Calculated properties

crystal & space group & case & measured & functional & remark & volume [Å³ per atom] \\
\hline
NaAlTe₂ & R3̄m & - & - & GGA-PBEsol & - & 27 \\
BaPdCdGa & R3m & - & - & vdW-DF3-opt2 & - & 26 \\
GaSn & C2/m & - & - & WC & - & 23 \\
Cd2Ag3 & Immm & - & - & optB88-vdW & - & 19 \\
Sn7Pb & P-43m & - & - & PET-MAD-S 1.6 (machine-learned potential) & - & 36 \\
Ta₂Nb₄Mo₃W₃ & Cm & - & - & r²SCAN & - & 17 \\
InGaY2N4 & R3m & +3.6% uniaxial strain along [11-20] & - & GGA-PBEsol & - & 16 \\
TiSi₃C₄ & P3m1 & +0.8% uniaxial strain parallel to [0001] & - & r²SCAN & - & 11 \\
NiCu2Zn & P4/mmm & - & volume = 12.01 Å³/atom (diffraction) & PET-OMAD-S (machine-learned potential) & - & 11 \\
Li₂CaLa₃Co₃Cu₃ & C2 & - & - & PET-OMat-S (machine-learned potential) & - & 20 \\
SnSe₂ & P2₁ & - & SnSe2 (P-3m1): volume = 25.64 Å³/atom (diffraction) & r²SCAN & - & 34 \\
Hf4NiZn & Cmmm & - & - & r²SCAN & - & 19 \\
CaSrF₂ & R3̄m & - & - & HSE & - & 23 \\
K₂TiO₃ & Imm2 & - & - & optB88-vdW & - & 15 \\
Mg₃BN₃ & P4/mmm & - & Mg3BN3 (P63/mmc): volume = 12.46 Å³/atom (diffraction) & PET-OMAD-S (machine-learned potential) & - & 11 \\
cubic Laves phase MgZn₂ & - & - & MgZn2 (P63/mmc): volume = 16.23 Å³/atom (diffraction) & MACE-MPA-0 (machine-learned potential) & - & 17 \\
GdCuO₂ & P6₃/mmc & -3% isotropic strain within the (0001) plane & - & MACE-MPA-0 (machine-learned potential) & - & 16 \\
Ti6Ga2C & P4/mmm & - & - & PET-MAD-S 1.6 (machine-learned potential) & - & 15 \\
Sc₂Ag₃ & I4/mmm & P = 10 GPa & - & HSE & - & 18 \\
BiSbTe & C2/m & P = 1 GPa & - & rVV10 & - & 35 \\
CsKLi₂Sn₂S₄ & Cm & - & - & PBE0 & - & 29 \\
L21 ScCu₂In & - & - & volume = 16.09 Å³/atom (diffraction) & MS-PBEl & - & 16 \\
In₂Si₄O₁₁ & P1̄ & - & - & r2SCAN+D3(BJ) & - & 15 \\
SrO2 & C2/c & -0.75% biaxial strain in the (001) plane & unstrained SrO2 (I4/mmm): volume = 13.76 Å³/atom (diffraction) & PET-OMat-S (machine-learned potential) & - & 16 \\
Na2O & Fm-3m & - & volume = 14.25 Å³/atom (diffraction) & PET-OMAD-S (machine-learned potential) & - & 14 \\
InAs & P6₃/mmc & - & InAs (F-43m): volume = 27.79 Å³/atom (diffraction) & PBEsol+D3(BJ) & - & 22 \\
NbCdGa₂ & P4/mmm & - & - & r²SCAN & - & 17 \\
Li₂GaScO₄ & I4̄ & - & - & GGA-PBEsol & - & 11 \\
LiAuH₂ & R3̄m & -3% uniaxial strain parallel to [112̄0] & - & GGA-PBEsol & - & 10 \\
SrCaAuSb & F4̄3m & - & - & MACE-MPA-0 (machine-learned potential) & - & 29 \\
Zr₂Se & P6₃/mmc & - & Zr2Se (Pnnm): volume = 19.98 Å³/atom (diffraction) & GFN1-xTB (tight binding) & doubtful: it relaxed to a cell whose proportions differ from the given one's by over 8% & 27 \\
Al₂SSe₂ & Cc & - & - & PET-MAD-S 1.6 (machine-learned potential) & - & 24 \\